DFT results

cubic Mo2 Nb1 Ru1 (Fm-3m) | DFT-PBE | average volume per atom 15.8 Å³/atom
tetragonal As1 In3 P2 (I-4m2), +0.8% equibiaxial strain in (100) | PET-OMat-S (machine-learned potential) | average volume per atom 27.8 Å³/atom
orthorhombic Co9 Nb1 Ta1 Ti1 (Amm2), uniaxially strained by -1% along [100] | DFT-PBE (remark: doubtful: the cells may be in different spin or electronic states, so their differences needn't come from the stated change) | average volume per atom 11.8 Å³/atom
trigonal Ag1 Au2 Sn2 (P3m1) | DFT-r2SCAN | average volume per atom 22.3 Å³/atom
trigonal S3 Se1 Zn4 (P3m1), under an applied pressure of 3 GPa | Stillinger-Weber (force field) | average volume per atom 20.0 Å³/atom
tetragonal BaTiO3 (P4mm), +1.6% biaxial strain in the (110) plane | rigid-ion Morse (force field) (remark: doubtful) | average volume per atom 13.1 Å³/atom; vs measured: unstrained BaTiO3 (P4mm): volume = 12.85 Å³/atom (diffraction)
rhombohedral As1 Bi1 Ge1 Pb1 (R3m), +0.75% equibiaxial strain in (10-10) | rev-vdW-DF2 | average volume per atom 29.3 Å³/atom
cubic SrZrO3 (strontium zirconate) (Pm-3m), under an applied pressure of 5 GPa | PET-MAD-S 1.6 (machine-learned potential) | average volume per atom 13.8 Å³/atom; vs measured: SrZrO3 (Pnma) at ambient pressure: volume = 13.79 Å³/atom (diffraction)
cubic Al1 Ru2 W1 (Fm-3m) | DFT-PBE | average volume per atom 14.4 Å³/atom
rhombohedral Co7 Mo3 Nb3 (R3m) | DFT-r2SCAN | average volume per atom 12.9 Å³/atom
HfSe2 (P42/nmc) | DFT-PBE | average volume per atom 24.1 Å³/atom
monoclinic Cd8 S3 Se5 (C2/m) | PW91 | average volume per atom 22.6 Å³/atom
AgCu7O4 (R-3m), -1.5% uniaxial strain along [1-100] | DFT-PBE | average volume per atom 14.1 Å³/atom
AgAl (R-3m) | RPBE | average volume per atom 17.4 Å³/atom
hexagonal CdS (cadmium sulfide) (P6_3/mmc), under an applied pressure of 3 GPa | PET-MAD-S 1.6 (machine-learned potential) | average volume per atom 19.8 Å³/atom; vs measured: CdS (F-43m) at ambient pressure: volume = 24.81 Å³/atom (diffraction)
Zn2SeS (P3m1) | DFT-r2SCAN | average volume per atom 21.1 Å³/atom
rhombohedral ZnSnO3 (zinc metastannate) (R32) | PET-OMAD-S (machine-learned potential) | average volume per atom 11.4 Å³/atom
orthorhombic Mn2 Ni4 Pd1 Pt1 (Pmm2) | PET-OMat-S (machine-learned potential) | average volume per atom 12.6 Å³/atom
monoclinic Cd1 Hg4 S6 Zn1 (Cm) | Stillinger-Weber (force field) | average volume per atom 24.1 Å³/atom
Ge5Si7 (Cm) | GFN1-xTB (tight binding) | average volume per atom 22.9 Å³/atom
cubic perovskite cesium calcium fluoride | PBE+D4 | average volume per atom 19.2 Å³/atom
orthorhombic Cr2 I2 O1 S1 (Pmm2), under an applied pressure of 2 GPa | r²SCAN+rVV10 | average volume per atom 22.0 Å³/atom
orthorhombic Co12 Ta1 Ti1 W2 (Amm2) | PET-OMat-S (machine-learned potential) | average volume per atom 11.6 Å³/atom
tetragonal Pb2SnO4 (lead-tin yellow type I) (I4/mmm) | DFT-PBE | average volume per atom 15.7 Å³/atom